crystal, symmetry, case, method, remark, result, measured
Sn₂ZrGeO₈, Pmm2, -, GW (G₀W₀@PBE), -, theoretical lowest direct bandgap 1.669 eV, -
PbSi2CGe2, Imm2, -, DFT-PBE, -, mean atomic volume 22 Å^3/atom, -
HfTaNbN₃, Cm, "[001], [010] shear strain component = +2.25%", DFT-PBE, -, average distance from each atom to its closest neighbor 2.199 Å; shortest bond length from Hf to its first coordination sphere 2.211 Å; longest Hf–neighbour distance in the first coordination sphere 2.273 Å, -
Fe₄O₅, Cmcm, -, LDA+U, -, total magnetic moment per atom 2.0 μB per atom, -
AlB₂P₂As, Imm2, "uniaxially strained by -3% along [010], zero transverse strain", DFT-PBEsol, -, theoretical lowest direct bandgap 0.308 eV, -
Zn₂Si₂C₃, R3m, -, optB88-vdW, -, enthalpy of formation 0.5 eV/atom, -
InGa₂AlO₆, R3, "R3 site ordering, fraction of unlike pairs = 23%", MACE-MPA-0+D3(BJ) (machine-learned potential), -, mean atomic volume 10 Å^3/atom, -
MgZn6O7, Cm, "+1.5% biaxial strain in the (001) plane, other dimensions held", DFT-PBE, -, effective mass of electrons 0.16 m0, -
AuInSn2, P-3m1, -, PET-MAD-S 1.6 (machine-learned potential), without LO-TO splitting, highest optical phonon frequency at Γ 138 cm^-1, -
Ga₄S₃Se₃, P2/m, lattice fixed to that of Al₄S₃Se₃, DFT (LDA), doubtful, DOS within ~0.2 eV of EF 0.203 states/eV per atom, -
B6N5P, P-6m2, -, PET-OMat-S+D3(BJ) (machine-learned potential), -, mean atomic volume 10 Å^3/atom, -
HfTiTaN3, P-3m1, -, DFT-PBEsol, -, mean atomic volume 10 Å^3/atom, -
Li₂NiH₄, I4/mmm, -, DFT-r2SCAN, -, mean atomic volume 8 Å^3/atom, -
TaMoCN, P-6, -, SCAN, -, DOS within ~0.4 eV of EF 0.172 states/eV per atom, -
GeSi₂, I-4m2, "ε_[001] = -2%, uniaxial", DFT-PBE, -, min. optical phonon freq. at Γ (imag. as negative) 98.20 cm^-1, -
D03 Fe₃Ga, -, -, DFT-PBEsol, -, mean atomic volume 11 Å^3/atom, Fe3Ga (Pm-3m): volume = 12.67 Å³/atom (diffraction)
calcite-type aluminum orthoborate, -, "(0001) in-plane biaxial strain of +3%, no out-of-plane cell relaxation", DFT-PBEsol, -, εs 10, -
LaIrGe, I4₁md, -, r2SCAN+SOC, -, DOS within ~0.2 eV of EF 0.469 states/eV per atom, -
WMoSe₄, -, sheet, DFT-PBEsol, -, average in-plane Young's modulus Y2D 119.6 N/m, -
GeO₂ (germanium dioxide), I-4m2, +2% equibiaxial strain in (100), DFT-PBE, -, theoretical band gap 3.4 eV, "unstrained GeO2 (rutile, P42/mnm): band gap = 4.68 eV"
PtPdNi₂Ge₄, Pm, "ε_[001] = -1%, uniaxial", vdW-DF-C09, -, DOS within ~0.2 eV of EF 0.299 states/eV per atom, -
Co₄GeSi₃, R3, under 4 GPa, SevenNet-0 (machine-learned potential), without LO-TO splitting, highest optical phonon frequency at Γ 414 cm^-1, -
VWO₅, Amm2, -, PW91, doubtful: it includes the strain energy of another functional's geometry, enthalpy of formation -2.3 eV/atom, -
Li₂TaNbO₆, R3, -, LAK, -, theoretical band gap 4.1 eV, -
VOBr (vanadium(III) oxybromide), -, sheet, DFT-r2SCAN, -, average distance from each atom to its closest neighbor 2.155 Å; separation of the outermost nuclei along the surface normal 5.499 Å; lattice parameter a 3.427 Å; b-axis lattice constant 3.773 Å; V-site bond length averaged over the 4 nearest neighbours 2.039 Å, -
α-tin monosulfide, Pnma, -, rVV10, -, theoretical lowest direct bandgap 1.063 eV, "smallest direct gap = 1.3 eV (orthorhombic, approximate)"
ScSbTe₃, Immm, under 4 GPa, PET-OMAD-S (machine-learned potential), -, mean atomic volume 27 Å^3/atom, -
IrMn, P4/mmm, -1.5% uniaxial strain along [110], LAK, -, DOS within ~0.2 eV of EF 0.714 states/eV per atom; average vF 5.368 10⁵ m/s; spin polarization ratio near the Fermi energy 17.31 %, -
MnRhGe, Ima2, -, DFT-PBE, -, largest local magnetic moment (spin contribution) 3.620 μB, -
MoSeTe, P3m1, +0.75% equibiaxial strain in (0001), rev-vdW-DF2, -, strain energy 1.312 meV atom⁻¹; average of the two in-plane principal stresses (tension taken as positive) 1.277 GPa, -
FePtNi, P3m1, -1% equibiaxial strain in (0001), DFT-PBEsol, -, total magnetic moment per atom 1.3 μB per atom, -
Pb₄SSeTe₂, P2/m, -, DFT-PBEsol, doubtful, hole effective mass mh* harmonically averaged over directions 0.122 m0, -